Calculated properties

Calculations on Mg5Cd2O7 (I4/mmm) (+3% biaxial strain in the (001) plane) with DFT (PBE) yield a calculated electronic band gap of 1.37 eV. With DFT (PBE), we obtain for Al$_{2}$InP$_{3}$ (P3m1) (at p = 8 GPa) a calculated electronic band gap of 1.06 eV. With GW (G0W0@LDA), we obtain for 1T-HfS2 (P-3m1) (+3% biaxial strain in the (0001) plane) a calculated electronic band gap of 1.99 eV. When unstrained HfS2 (1T layered, P-3m1) is measured, the band gap is 2.0 eV. With PW91, we obtain for Zr2Ti2Hf3Si5 (C2) (at 6 GPa) a calculated electronic band gap of 0.00 eV.